First-principles data

triclinic CePt5Sb [#2] was studied in DFT (r2SCAN), where its cell volume per atom equals 18.6 Å³ per atom. In experiments on CePt5Sb (R-3), the volume is 18.37 Å³/atom (293 K, diffraction).
Within DFT (r2SCAN), Sr12Ga6Sn [Im-3] is found to have a magnetic moment of 0.23 μB per atom.
C2H3K2O5P [P21/c] was studied in r²SCAN+rVV10, where its rigidity modulus equals 14.1 GPa, its tensile modulus equals 36.1 GPa, its Poisson ratio equals 0.28, its density equals 2.30 g cm⁻³, its K equals 26.3 GPa and its A_U equals 0.77.
Within DFT (r2SCAN), TiTa2Rh9 [P4/mmm] is found to have a color coordinate L* of 83, an a* value of 2, a CIELAB yellow-blue coordinate b* of 1 and a C*_ab of 2.
Y12Cu6Ga [Im-3] was studied in DFT (r2SCAN), where its NN Cu–Cu separation equals 2.43 angstrom, its minimum Y–Cu interatomic distance equals 2.73 angstrom and its minimum Y–Ga interatomic distance equals 3.45 angstrom.
Within DFT (r2SCAN), tetragonal MnPdPt4As [#123] is found to have a site-resolved magnetic moment (Mn) of 4.21 μB, a site-resolved magnetic moment (Pd) of 0.14 μB and a site-resolved magnetic moment (Pt) of 0.08 μB.
Within DFT (r2SCAN), Pd12Al3Bi [P4/mmm] is found to have a color coordinate L* of 83, an a* value of 0.00, a CIELAB yellow-blue coordinate b* of -1 and a C*_ab of 1.
Mg2RuGa3 [R-3m] was studied in DFT (r2SCAN), where its bulk modulus equals 105 GPa.
Rb2NaCrI6 [C2/m] was studied in r²SCAN+U+rVV10, where its effective hole mass along a direction 12° from the a axis equals 0.94 m_0, its hole mass along the b-axis equals 1.0 m_0 and its hole effective mass at 12° from the normal to the ab plane equals 6.3 m_0.
Within DFT (r2SCAN), orthorhombic La5Ni2Al3 [#63] is found to have a nickel electric field gradient (V_zz) of 7.79 ×10²¹ V/m², an EFG asymmetry (Ni) of 0.11, a size of the Ni NMR quadrupolar coupling C_Q of 30.5 MHz and a frequency of the uppermost Ni NQR line of 15.3 MHz.
Within DFT (r2SCAN), triclinic NaBeBO3 [#2] is found to have an electron DOS effective mass of 0.54 m_0, an effective conduction band density of states (300 K) of 1e+19 per cm³, a splitting between the lowest and second-lowest conduction bands of 2.21 eV, a hole effective mass of 3.0 m_0, a hole DOS mass m_dh of 3.7 m_0 and a N_V (300 K) of 1.8e+20 per cm³.
Within DFT (r2SCAN), Cu2F5 [P-1] is found to have an electron DOS effective mass of 4.8 m_0, an effective conduction band density of states (300 K) of 2.6e+20 per cm³, an energy separation to the next conduction band of the same spin of 0.11 eV, a hole effective mass of 12 m_0, a hole DOS mass m_dh of 12 m_0 and a N_V (300 K) of 1e+21 per cm³.
Within r²SCAN+rVV10, rhombohedral AcMgGeCl [#166] is found to have an E_f of -1.42 eV atom⁻¹.
triclinic C20H10CoN12 [#2] was studied in r²SCAN+rVV10, where its energy separation to the next valence band of the same spin equals 0.25 eV.
Within r²SCAN+U, rhombohedral NaNiP3O9 [#146] is found to have an energy above the convex hull of 20 meV per atom and a density of 2.74 g cm⁻³.
hexagonal W9CoAl3C3 [#194] was studied in DFT (r2SCAN), where its E_f equals -0.10 eV atom⁻¹.
rhombohedral Sr2YPd9 [#166] was studied in DFT (r2SCAN), where its absorption cross section per unit volume of a small sphere in water from 400 to 700 nm equals 18 μm²/μm³ and its absorption cross section per unit volume of a small sphere in water from 700 to 1350 nm equals 4.8 μm²/μm³.
Within r²SCAN+rVV10, triclinic LiIn(IO3)4 [#2] is found to have an O 2p orbital occupancy per atom of 4.9 and an oxygen 2p band centre (filled states only, valence band top at zero) of -2.31 eV.
Within DFT (r2SCAN), Mn7GaN2 [P4/mmm] is found to have a color coordinate L* of 73, an a* value of 1, a CIELAB yellow-blue coordinate b* of 4 and a C*_ab of 4.
monoclinic Sn2PoSe6 [#12] was studied in r²SCAN+rVV10 shifted to the HSE06 gap, where its 589 nm refractive index for polarization 25° off the c-axis equals 3.95, its refractive index n at 38° from [100] (λ = 589 nm) equals 4.52 and its real part of the refractive index for E ∥ b at 589 nm equals 4.75.
Within r²SCAN+rVV10 shifted to the HSE06 gap, monoclinic Na3La2TmTe6 [#12] (remark: 4f levels left out) is found to have a computed absorption onset energy minus bandgap of 0.75 eV, an E_onset (direct absorption, α = 10/μm) of 2.88 eV, a direct contribution to the absorption coefficient at 589 nm of 0.00 per μm and an ideal PCE at 0.5 μm absorber thickness (direct transitions only) of 6.3 %.
TiRhZn2 [F-43m] was studied in DFT (r2SCAN), where its mean Bader basin volume V_Bader of Ti equals 10.0 Å³, its mean Bader basin volume V_Bader of Rh equals 20.0 Å³ and its mean Bader basin volume V_Bader of Zn equals 13.3 Å³.
triclinic CoSb(PO4)2 [#2] was studied in r²SCAN+U, where its absolute value of the spin moment μ_S at the Co site (SOC included) equals 2.55 μB.
triclinic C12H11Br2HgN3O2 [#2] was studied in r²SCAN+rVV10 shifted to the HSE06 gap, where its static index of refraction (electronic only) equals 1.89, its high-frequency dielectric constant equals 3.56, its refractive index at 589 nm equals 1.98, its zero-frequency electronic birefringence Δn(0) equals 0.315, its birefringence (λ = 589 nm) equals 0.392 and its Abbe number (ν_d) equals 9.9.
tetragonal Zr2RhGe2 [#127] was studied in DFT (r2SCAN), where its Bader partial charge averaged over Zr sites equals 1.44 e, its Bader partial charge averaged over Rh sites equals -1.07 e and its Bader partial charge averaged over Ge sites equals -0.91 e.
Within DFT (r2SCAN), HfWMn2 [P4/mmm] is found to have a hafnium electric field gradient (V_zz) of -2.03 ×10²¹ V/m², an EFG asymmetry (Hf) of 0.00, a size of the Hf NMR quadrupolar coupling C_Q of 165 MHz, a frequency of the uppermost Hf NQR line of 35.4 MHz, a tungsten electric field gradient (V_zz) of -2.15 ×10²¹ V/m² and an EFG asymmetry (W) of 0.00.
Within DFT (r2SCAN), rhombohedral Si19Te8 [#161] is found to have a Si 3p orbital occupancy per atom of 2.7, a Te 5s orbital occupancy per atom of 1.8, a tellurium 5s band centre (filled states only, valence band top at zero) of -10.76 eV, a Te 5p orbital occupancy per atom of 4.2 and a tellurium 5p band centre (filled states only, valence band top at zero) of -2.36 eV.
Within DFT (r2SCAN), monoclinic Ra2AlH7 [#15] is found to have a computed minimum direct band gap of 3.74 eV and a computed band gap with SOC of 3.62 eV.
Within DFT (r2SCAN), triclinic Y3RhAu [#2] is found to have a density of states at the Fermi level of 0.70 per eV per atom.
Nb6FePd [I4/mmm] was studied in DFT (r2SCAN), where its minimum Nb–Fe interatomic distance equals 2.79 angstrom, its NN Nb–Nb separation equals 2.79 angstrom and its minimum Nb–Pd interatomic distance equals 2.79 angstrom.
monoclinic HfV2Se6 [#12] was studied in r²SCAN+rVV10, where its log-log slope of magnetic moment versus volume equals 0.40 and its K equals 30.9 GPa.
Within DFT (r2SCAN), Y2Si9B36C [Cm] is found to have a minimum B–C interatomic distance of 1.62 angstrom, a NN B–B separation of 1.69 angstrom, a minimum Si–C interatomic distance of 1.83 angstrom, a minimum Si–B interatomic distance of 1.95 angstrom, a NN Si–Si separation of 2.35 angstrom and a minimum Y–B interatomic distance of 2.77 angstrom.